Calculated properties

Al2 In2 N3 Sb1 [Pm, monoclinic] ((100) biaxial strain, ε∥ = +3%, ε⊥ = 0) was studied in PET-OMat-S (machine-learned potential), where its E(ε) − E(0) equals 19.61 meV/atom and its mean in-plane stress σ∥ (positive = tensile) equals 5.778 GPa.
Ba1 Ca1 Mg1 [I4mm, tetragonal] (constrained to the BaCaZn lattice) was studied in HSE06, where its electronic density of states near the Fermi level (within about 0.2 eV) equals 0.935 states/eV per atom and its mean carrier speed at the Fermi energy equals 3.369 10⁵ m/s.
Within r2SCAN+D3(BJ), SeOF2 [P1] (at 1 GPa) is found to have an atomic volume of 15.3 Å3/atom. Measurements on SeOF2 (Pca21) at ambient pressure find a volume of 16.44 Å³/atom (diffraction).
Cs1 K3 O6 Pb4 [R3, rhombohedral] was studied in evGW0@PBEsol, where its calculated energy band gap equals 2.74 eV.
Within HSE06, magnesium monoxide [Fm-3m, cubic] is found to have a calculated energy band gap of 6.58 eV. In the lab, MgO (Fm-3m) shows a band gap of 7.77 eV (rocksalt, 300 K).
Within PET-OMat-S (machine-learned potential), D019 MoIr3 (biaxial ε∥ = -0.75%, (0001) plane) (remark: without LO-TO splitting) is found to have a highest Γ-point phonon frequency of 228 cm⁻¹.
Within SevenNet-l3i5 (machine-learned potential), Zr3Sb2O3 [Cmcm] (remark: doubtful: it relaxed to a cell whose proportions differ from the given one's by over 8%; without LO-TO splitting) is found to have a highest Γ-point phonon frequency of 612 cm⁻¹.
Within HSE06, ScAgCd2 [Fm-3m] is found to have a formation energy of -0.21 eV/atom.
NaAlAsH [P63mc] (at 3 GPa) was studied in PBEsol+D3(BJ)-ATM, where its calculated smallest direct gap equals 2.576 eV.
Mg1 S1 Se2 Zn2 [P3m1, trigonal] was studied in PBEsol, where its formation energy equals -0.73 eV/atom.
Within PBEsol, Pb1 Ti2 Zn1 [P4/mmm, tetragonal] is found to have a min. optical phonon freq. at Γ (imag. as negative) of 126.0 cm⁻¹.
GeSi2 [P3m1] (+1.2% uniaxial strain along [0001]) was studied in PBEsol, where its E(ε) − E(0) equals 1.548 meV/atom and its uniaxial stress (+ tensile, − compressive) equals 1.985 GPa.